{"compound": "WMo₂VS₈", "space_group": "Imm2", "method": "LDA", "E_form [eV atom⁻¹]": -1.2}
{"compound": "MgZnPI", "space_group": "P3m1", "system": "P = 2 GPa", "method": "r2SCAN", "directional harmonic mean hole mass ⟨1/mh*⟩⁻¹ [m_e]": 0.598}
{"compound": "MoPt2-type WPt₂", "method": "PBEsol", "calculated energy gap [eV]": 0.0}
{"compound": "2H-CuAlO₂", "system": "ε_biax = -1.2% in the (0001) plane", "experimental value": "unstrained CuAlO2 (delafossite, R-3m): highest zone-centre phonon = 767 cm⁻¹ (powder, Raman spectroscopy)", "method": "PBEsol", "remark": "without LO-TO splitting", "highest phonon wavenumber at q = 0 (without LO–TO splitting) [cm-1]": 849}